Calculated properties

Q: What does DFT (r2SCAN) give for tetragonal La2O5Re (#87)?
A: The high-frequency dielectric constant ε_∞ (r2SCAN) is 4.94.

Task: estimate the DFT (r2SCAN) result for tetragonal BeCd4Se5 (#82).
Answer: high-frequency dielectric constant ε_∞ (r2SCAN) 6.37

Q: What does DFT (r2SCAN) give for tetragonal AlCu2GaS4 (#82)?
A: The high-frequency dielectric constant ε_∞ (r2SCAN) is 6.54.

Task: estimate the DFT (r2SCAN) result for monoclinic MoO5Zr (#15).
Answer: high-frequency dielectric constant ε_∞ (r2SCAN) 3.56

Q: What does DFT (r2SCAN) give for monoclinic Cd2SeTe3Zn2 (#5)?
A: The high-frequency dielectric constant ε_∞ (r2SCAN) is 7.46.

Q: What does DFT (r2SCAN) give for orthorhombic AsScSe (#62)?
A: The high-frequency dielectric constant ε_∞ (r2SCAN) is 18.96.

Q: What does DFT (r2SCAN) give for α-stannous selenide (#62)?
A: The high-frequency dielectric constant ε_∞ (r2SCAN) is 15.03.
In experiments on SnSe (Pnma), the electronic permittivity is 16 (single crystal, along c, 295 K, far-infrared reflectance).

Task: estimate the DFT (r2SCAN) result for Na2CuAlP2 (Ibam).
Answer: high-frequency dielectric constant ε_∞ (r2SCAN) 7.71

Q: What does DFT (r2SCAN) give for rhombohedral GST-124 (#160)?
A: The high-frequency dielectric constant ε_∞ (r2SCAN) is 49.43.

Q: What does DFT (r2SCAN) give for zinc-blende GaAs (F-43m)?
A: The high-frequency dielectric constant ε_∞ (r2SCAN) is 11.64.
Measurements on it find an electronic permittivity of 10.89 (listed as refractive index squared).

Task: estimate the DFT (r2SCAN) result for orthorhombic CsO6TaW (#46).
Answer: high-frequency dielectric constant ε_∞ (r2SCAN) 4.55

Task: estimate the DFT (r2SCAN) result for tetragonal Ba3O7Zr2 (#139).
Answer: high-frequency dielectric constant ε_∞ (r2SCAN) 4.27